formula & space group & system & theory & remark & result & experimental value \\
\hline
W3MoSe8 & No. 44 & -1% biaxial strain parallel to (001) & GFN1-xTB (tight binding) & - & V/N 18.7 Å^3/atom & - \\
SiO2 & P6222 & -0.8% biaxial strain in the (10-10) plane & HSE06@PBE & - & calculated lowest direct band-gap energy E_dir 7.621 eV & unstrained SiO2 (P42/mnm): optical gap = 8.75 eV (single crystal, 290 K, optical absorption threshold) \\
Pt4Co2Ge3 & No. 38 & -1% biaxial strain parallel to (001) & GGA-PBE & - & magnetic moment per atom 0.17 μB/atom & - \\
GaAlO3 & No. 161 & -0.75% biaxial strain parallel to (0001) & PET-OMat-S+D3(BJ) (machine-learned potential) & - & E_strained − E_unstrained 1.660 meV/atom; direction-averaged in-plane stress σip (positive for tension) -3.757 GPa & - \\
NbTaN2 & No. 164 & fixed HfTaN2 cell & GGA-PBEsol & - & mean density of states in a window of roughly ±0.2 eV centred on EF 0.362 states/eV per atom; avg. Fermi velocity vF 3.879 10⁵ m/s; unscreened plasma energy averaged over polarisation directions 4.437 eV; bare in-plane plasma frequency ωp,ab 4.696 eV; c-axis Drude plasma frequency 3.868 eV; directionally averaged resistivity–mean free path product 14.07 10⁻¹⁶ Ω m² & - \\
ZrMoSe4 & - & nanosheet & GGA-PBEsol & - & ⟨dNN⟩ 2.578 Å; distance between the outermost atomic planes 3.376 Å; a-axis length 3.479 Å; unit-cell edge length b 6.000 Å; Mo-site bond length averaged over the 6 nearest neighbours 2.565 Å & - \\
CoPtNi2 & No. 10 & - & r2SCAN+rVV10 & - & magnetic moment per atom 0.96 μB/atom & - \\
HfPtSi & No. 216 & - & GGA-PBE & without LO-TO splitting & top zone-centre optical mode 252 cm⁻¹ & - \\